Computed values

[r²SCAN] Sr2Bi (space group I4/mmm, tetragonal): average volume per atom = 40 A^3/atom; vs measured: volume 36.98 Å³/atom (diffraction)
[r²SCAN+rVV10] Sr2MnAs2 (space group Cmc21, orthorhombic): average volume per atom = 28 A^3/atom
[r²SCAN] Mg2InF (space group P63/mmc, hexagonal), no spin: average volume per atom = 18 A^3/atom
[r²SCAN] Cu16Zn8CoSn7Se24S8 (space group P1): average volume per atom = 22 A^3/atom
[r²SCAN] Mn3Co4Ga (space group Imm2, orthorhombic): average volume per atom = 12 A^3/atom
[r²SCAN] ZnGa36N36 (space group P3m1), no spin: average volume per atom = 11 A^3/atom
[r²SCAN+U] Ga4Cr2O9 (space group P-3c1, trigonal): average volume per atom = 10 A^3/atom
[r²SCAN] Cu8CrSn3Se4S8 (space group Cm, monoclinic): average volume per atom = 20 A^3/atom
[r²SCAN] PrNi (space group Cmcm): average volume per atom = 22 A^3/atom; vs measured: volume 22.06 Å³/atom (diffraction)
[r²SCANh] MnSeO3 (space group Pnma): average volume per atom = 12 A^3/atom; vs measured: volume 12.33 Å³/atom (diffraction)
[r²SCAN+rVV10] CsMn(SCN)3 (space group P21/c, monoclinic): average volume per atom = 22 A^3/atom; vs measured: volume 21.68 Å³/atom (50 K, diffraction)
[r²SCAN] GdAg3 (space group Pmmn, orthorhombic): average volume per atom = 20 A^3/atom
[r²SCAN] Al24TiB7N32 (space group P1): average volume per atom = 10 A^3/atom
[r²SCAN] Tm3Mg2Al (space group P-3m1): average volume per atom = 25 A^3/atom
[r²SCAN] SrHf(AsO4)2 (space group C2/m, monoclinic): average volume per atom = 15 A^3/atom
[r²SCAN+rVV10] BaAg2SiTe4 (space group I222, orthorhombic): average volume per atom = 31 A^3/atom
[r²SCAN] ErNiP (space group P63/mmc, hexagonal): average volume per atom = 16 A^3/atom
[r²SCAN] potassium ruthenate(VI) (space group Pnma, orthorhombic): average volume per atom = 18 A^3/atom
[r²SCAN] Y2V2O7 (space group Fd-3m): average volume per atom = 11 A^3/atom
[r²SCAN] Ti16Si31As (space group C2, monoclinic): average volume per atom = 14 A^3/atom
[r²SCAN] Au2InGe (space group Pmmn, orthorhombic): average volume per atom = 21 A^3/atom
[r²SCAN] Cu6Al5 (space group Cm, monoclinic): average volume per atom = 13 A^3/atom
[r²SCAN+rVV10] Hg2SiTe4 (space group I-4, tetragonal): average volume per atom = 32 A^3/atom
[r²SCANh] Ca15PbGe16O48 (space group Cm, monoclinic): average volume per atom = 10 A^3/atom